Calculated properties

According to PBEsol, NbVO5 (Cm) (biaxially strained by -3.6% in the (001) plane, cell otherwise fixed) has an energy difference ΔE with respect to the unstrained lattice of 46.40 meV atom⁻¹ and a mean in-plane normal stress in the tension-positive convention of -16.20 GPa. According to SevenNet-l3i5 (machine-learned potential), HfTi2SiO8 (P2/m) has an E_form of -2.98 eV/atom. Experiment gives P3N5 (amorphous) an optical gap of 5.1 eV (film, approximate value). At the PBEsol+D3(BJ) level, gamma-phosphorus(V) nitride (+1.2% (001) biaxial strain) shows a calculated energy gap of 2.50 eV. At the MACE-MPA-0 (machine-learned potential) level, InGa2Sb2As (P3m1) (+1% (11-20) biaxial strain) shows an atomic volume of 30.4 Å³/atom. At the PET-OMat-S (machine-learned potential) level, TaAl (Cmmm) (remark: doubtful: it relaxed to a cell whose proportions differ from the given one's by over 8%) shows an atomic volume of 16.8 Å³/atom. At the PBE+U level, NaCr6Ag2O12 (P-3) shows an E_form of -1.85 eV/atom. According to PBE, body-centered cubic metallic silver has a density of states N(E) averaged over approximately E_F ± 0.2 eV of 0.289 states/eV per atom, an average electron speed at the Fermi level of 13.66 10⁵ m/s, an elastic stiffness c11 of 83.09 GPa, an elastic stiffness c12 of 92.09 GPa and an elastic stiffness c44 of 53.13 GPa. According to LAK, lithium manganese(II) phosphate (P-42_1m) (remark: not the ground state; doubtful: it includes the strain energy of another functional's geometry) has an E_form of -2.48 eV/atom. At the PBEsol level, HfMoFe2Sb2 (R3m) (+1.5% (0001) biaxial strain) shows a calculated energy gap of 0.41 eV. Experiment gives Ti (P63/mmc) a volume of 17.66 Å³/atom (diffraction). At the SCAN level, alpha-Ti (P63/mmc) shows an atomic volume of 17.2 Å³/atom. According to PBEsol, RuNiSi4 (R-3m) (P = 6 GPa) has an atomic volume of 13.5 Å³/atom. According to r2SCAN, In2AlSb3 (P3m1) (remark: without LO-TO splitting) has a highest-frequency Γ mode without LO–TO splitting of 311 1/cm. According to LDA, Ti2Se3Te (P3m1) (+1% (0001) biaxial strain) has a density of states at the Fermi level of 0.486 states/eV per atom and a mean in-plane normal stress in the tension-positive convention of 1.157 GPa. At the PET-MAD-S 1.6 (machine-learned potential) level, Zr4CN3 (Cmmm) shows an E_form of -1.80 eV/atom. According to SCC-DFTB (tight binding), hexagonal diamond elemental silicon (+1.5% (0001) biaxial strain) has a minimum optical phonon frequency ω_min at the Γ point (imaginary modes negative) of 126.5 1/cm. According to r2SCAN, FeNiO2 (Fd-3m) (remark: not the ground state) has a density of states N(E) averaged over approximately E_F ± 0.4 eV of 0.610 states/eV per atom, a spin polarization P close to the Fermi level of -99.90 % and a maximum local spin moment of 3.703 Bohr magnetons. At the PBE level, SrPbHf2O6 (P4/mmm) (remark: doubtful: it includes the strain energy of another functional's geometry) shows an E_form of -2.86 eV/atom. At the HSEsol level, Y3Sc2In3N8 (Pm) (+1.5% uniaxial strain along [010]) shows a calculated minimum direct band gap of 2.237 eV. According to PBEsol, IrCuAl2 (P4/mmm) (-2% (100) biaxial strain) has a density of states N(E) averaged over approximately E_F ± 0.2 eV of 0.312 states/eV per atom. According to r2SCAN, a sheet of In5GaTe6 has a mean nearest-neighbour (NN) spacing of 2.764 angstrom, a distance between the outermost atomic planes of 5.633 angstrom, a lattice parameter a of 4.290 angstrom, a unit-cell edge length b of 22.32 angstrom and an average of the 3 shortest interatomic distances from the Te site of 2.826 angstrom. At the MACE-MPA-0 (machine-learned potential) level, AsSi2TaO8 (I-4m2) shows a minimum optical phonon frequency ω_min at the Γ point (imaginary modes negative) of -141.0 1/cm. According to PBEsol, Nb2Ru3Co3 (P-4m2) has an E_form of -0.16 eV/atom. According to PBE+D3, MgZnCl4 (Cmmm) has a calculated energy gap of 3.17 eV. At the MACE-MPA-0 (machine-learned potential) level, epsilon-Ti2N (P42/mnm) (-3% uniaxial strain along [100]) shows a minimum optical phonon frequency ω_min at the Γ point (imaginary modes negative) of 99.98 1/cm. At the GW (G0W0@PBE) level, Al3GaS6 (R3) (+0.75% axial strain in the [0001] direction) shows a calculated energy gap of 2.75 eV. According to LDA, gallium sesquitelluride (R-3m) has a density of states N(E) averaged over approximately E_F ± 0.2 eV of 0.368 states/eV per atom. According to HSE06@PBE, AlAsS2Se2 (P-4) (+2% axial strain in the [110] direction) has a calculated energy gap of 1.96 eV. According to PBE, silver aluminium oxide (P6_3/mmc) has a direction-averaged optical dielectric constant of 5.836, a n_∞ (orientational average) of 2.416 and a linear birefringence (e-ray index minus o-ray index) of -0.157. At the PBE+D3(BJ) level, NbW2MoSe8 (P3m1) shows an atomic volume of 20.1 Å³/atom. According to PBE, InGaN2 (P3m1) (+3% uniaxial strain along [11-20]) has a lattice parameter a of 3.398 angstrom, a cell parameter along the c axis of 16.59 angstrom, a crystal density of 6.260 g/cc, a mean nearest-neighbour (NN) spacing of 2.031 angstrom, a smallest first-neighbour distance of gallium of 1.950 angstrom and a longest Ga–X distance (X = first-shell neighbor) of 2.079 angstrom. At the PBEsol level, Sb2Sn2O7 (Fd-3m) shows a bulk modulus K of 168 GPa. Experiment gives ZrO2 (phase not stated) a formation enthalpy of -1080 kJ/mol (298 K). According to LDA, zirconium(IV) oxide (Pbcn) (remark: doubtful: it includes the strain energy of another functional's geometry) has an E_form of -3.85 eV/atom.